Computed values

Task: estimate the r2SCAN meta-GGA result for HfPtSi in No. 62 (under biaxial strain of +0.5% in the (001) plane).
Answer: mean atomic volume 16.1 Å3/atom
In experiments on unstrained HfPtSi (Pnma), the volume is 15.91 Å³/atom (diffraction).

Task: estimate the DFT (PBE) result for GeSn$_{7}$ in No. 215.
Answer: ρ 5.330 g/cc, avg. NN distance r$_{NN}$ 2.791 Å, a 6.554 Å and average of the 4 shortest interatomic distances from the Sn site 2.853 Å

Task: estimate the DFT (PBEsol) result for MnTe in No. 63.
Answer: largest Mn–ligand distance in the first coordination shell 2.883 Å

Task: estimate the DFT-LDA result for VSe in No. 194.
Answer: magnetic moment 1.00 μB/atom

Q: What does r2SCAN meta-GGA give for CoSi2 in I4/mmm (at 4 GPa) (remark: doubtful: it includes the strain energy of another functional's geometry)?
A: The H − H(P$\bar{3}$m1) is 30.89 meV/atom.

Q: What does HSE06 hybrid DFT give for Ga$_{2}$O$_{3}$ in No. 167 (constrained to the Sc$_{2}$O$_{3}$ lattice)?
A: The calculated smallest direct gap is 2.474 eV.
Measurements on unstrained Ga2O3 (β, C2/m) find a smallest direct gap of 4.9 eV (ARPES).

Task: estimate the r2SCAN meta-GGA result for CoPd in R-3m (at 6 GPa).
Answer: magnetic moment 1.10 μB/atom
When CoPd (phase not stated) at ambient pressure is measured, the saturation moment per atom is 1.16 μB.

Q: What does MACE-MPA-0 (machine-learned potential) give for MnSbO$_{3}$ in No. 160?
A: The K$_{0}$ is 81 GPa.

Q: What does MACE-MPA-0 (machine-learned potential) give for MgAg$_{2}$SiS$_{4}$ in No. 1?
A: The mean atomic volume is 22.3 Å3/atom.

Task: estimate the WC result for CdGeO$_{3}$ in No. 167 (under biaxial strain of -1% in the (0001) plane).
Answer: hole effective mass (harmonic mean over directions) 1.847 m_0

Q: What does DFT (PBE) give for YScInN$_{3}$ in No. 156 (under biaxial strain of -3% in the (0001) plane)?
A: The calculated smallest direct gap is 1.778 eV.

Q: What does rigid-ion Morse (force field) give for BaTiO3 in Amm2 (+1.5% biaxial strain in the (010) plane) (remark: doubtful)?
A: The mean atomic volume is 13.1 Å3/atom.
In the lab, unstrained BaTiO3 (Amm2) shows a volume of 12.87 Å³/atom (diffraction).

Task: estimate the vdW-DF result for SnGe7Si2 in R3m.
Answer: calculated band gap 0.00 eV

Q: What does PET-MAD-S 1.6 (machine-learned potential) give for Nb$_{5}$CN$_{4}$ in No. 166?
A: The stiffness matrix element C44 is 144.4 GPa, the ν$_{H}$ is 0.352, the polycrystalline longitudinal sound velocity is 6.970 km/s, the polycrystalline transverse sound velocity is 3.330 km/s and the Debye temperature from elastic constants is 501.6 K.

Q: What does PBE+D3(BJ) give for BaSrF$_{2}$Cl$_{2}$ in No. 74 (+1% [010] uniaxial strain, lateral dimensions fixed)?
A: The hole effective mass (harmonic mean over directions) is 1.504 m_0, the ΔE vs. the undeformed cell is 0.509 meV/atom and the tension-positive uniaxial stress is 0.732 GPa.

Task: estimate the DFT (PBE) result for Pt3In3Sn2 in Pmm2 (on the lattice of Pt3Cd3Sn2).
Answer: avg. NN distance r$_{NN}$ 2.763 Å and mean first-shell distance ⟨R⟩ for the In site 2.845 Å